a learned potential, on a structure that the potential relaxed and DFT didn't run on Ag2NaF7 (C2) finished: volume by a learned potential, on a structure that it relaxed and DFT didn't = 14.21 Å³ per atom, formation energy by a learned potential, on a structure that it relaxed and DFT didn't = -1.328 eV per atom, energy above rivals by a learned potential, on a structure that it relaxed and DFT didn't = 63 meV per atom
a learned potential, on a structure that the potential relaxed and DFT didn't run on La3Au2Ga5Al4 (Immm) finished: volume by a learned potential, on a structure that it relaxed and DFT didn't = 20.21 Å³ per atom, formation energy by a learned potential, on a structure that it relaxed and DFT didn't = -0.646 eV per atom, energy above rivals by a learned potential, on a structure that it relaxed and DFT didn't = 57 meV per atom
a learned potential, on a structure that the potential relaxed and DFT didn't run on NaLa3Fe4O12 (Im-3) finished: volume by a learned potential, on a structure that it relaxed and DFT didn't = 11.42 Å³ per atom, formation energy by a learned potential, on a structure that it relaxed and DFT didn't = -2.500 eV per atom, energy above rivals by a learned potential, on a structure that it relaxed and DFT didn't = 26 meV per atom
a learned potential, on a structure that the potential relaxed and DFT didn't run on Mn5Na3O12 (R3m) finished: volume by a learned potential, on a structure that it relaxed and DFT didn't = 13.93 Å³ per atom, formation energy by a learned potential, on a structure that it relaxed and DFT didn't = -1.669 eV per atom, energy above rivals by a learned potential, on a structure that it relaxed and DFT didn't = 224 meV per atom
a learned potential, on a structure that the potential relaxed and DFT didn't run on CoNiN (P4/mmm) finished: volume by a learned potential, on a structure that it relaxed and DFT didn't = 9.24 Å³ per atom, formation energy by a learned potential, on a structure that it relaxed and DFT didn't = 0.099 eV per atom, energy above rivals by a learned potential, on a structure that it relaxed and DFT didn't = 122 meV per atom
a learned potential, on a structure that the potential relaxed and DFT didn't run on Li4GeO5 (Pmn2_1) finished: volume by a learned potential, on a structure that it relaxed and DFT didn't = 8.24 Å³ per atom, formation energy by a learned potential, on a structure that it relaxed and DFT didn't = -1.929 eV per atom, energy above rivals by a learned potential, on a structure that it relaxed and DFT didn't = 131 meV per atom
a learned potential, on a structure that the potential relaxed and DFT didn't run on Na4SiO4 (P-1) finished: volume by a learned potential, on a structure that it relaxed and DFT didn't = 12.55 Å³ per atom, formation energy by a learned potential, on a structure that it relaxed and DFT didn't = -2.380 eV per atom, energy above rivals by a learned potential, on a structure that it relaxed and DFT didn't = -71 meV per atom; vs experiment: volume = 12.71 Å³/atom (diffraction), formation enthalpy = -503.5 kcal/mol (298 K)
a learned potential, on a structure that the potential relaxed and DFT didn't run on ZnRhZr2 (Fm-3m) finished: volume by a learned potential, on a structure that it relaxed and DFT didn't = 17.92 Å³ per atom, formation energy by a learned potential, on a structure that it relaxed and DFT didn't = -0.460 eV per atom, energy above rivals by a learned potential, on a structure that it relaxed and DFT didn't = 106 meV per atom
a learned potential, on a structure that the potential relaxed and DFT didn't run on LiCsO (C2/m) finished: volume by a learned potential, on a structure that it relaxed and DFT didn't = 18.50 Å³ per atom, formation energy by a learned potential, on a structure that it relaxed and DFT didn't = -1.572 eV per atom, energy above rivals by a learned potential, on a structure that it relaxed and DFT didn't = 52 meV per atom
a learned potential, on a structure that the potential relaxed and DFT didn't run on Fe2SrO4 (Cm) finished: volume by a learned potential, on a structure that it relaxed and DFT didn't = 14.37 Å³ per atom, formation energy by a learned potential, on a structure that it relaxed and DFT didn't = -2.158 eV per atom, energy above rivals by a learned potential, on a structure that it relaxed and DFT didn't = 50 meV per atom; vs experiment: Fe2SrO4 (P21/c): volume = 14.32 Å³/atom (diffraction)
a learned potential, on a structure that the potential relaxed and DFT didn't run on Co2FeMg (Fm-3m) finished: volume by a learned potential, on a structure that it relaxed and DFT didn't = 12.21 Å³ per atom, formation energy by a learned potential, on a structure that it relaxed and DFT didn't = 0.059 eV per atom, energy above rivals by a learned potential, on a structure that it relaxed and DFT didn't = 118 meV per atom
a learned potential, on a structure that the potential relaxed and DFT didn't run on MnAs2Se4 (R-3m) finished: volume by a learned potential, on a structure that it relaxed and DFT didn't = 22.04 Å³ per atom, formation energy by a learned potential, on a structure that it relaxed and DFT didn't = -0.331 eV per atom, energy above rivals by a learned potential, on a structure that it relaxed and DFT didn't = 42 meV per atom